alpha-cristobalite SiO2 (No. 92)
functional: PBEsol
bulk modulus: 13 GPa
expt.: bulk modulus = 16.4 GPa (Hill average of Brillouin-scattering elastic constants)

NbGaCd2O6 (No. 123)
functional: PBE
density: 6.515 g/cm³
mean distance to the nearest neighbour: 2.086 Å
lattice constant a: 3.948 Å
lattice constant c: 7.907 Å
mean distance from the Cd site to its 12 nearest neighbours: 2.811 Å

rutile TiO2 (P42/mnm)
functional: GW (G0W0 from PBE)
theoretical smallest direct gap: 3.255 eV
expt.: smallest direct gap = 3.2 eV (rutile)

NiCo2Si6 (Immm)
functional: PBEsol
density of states within about 0.2 eV of the Fermi level: 0.233 states/eV per atom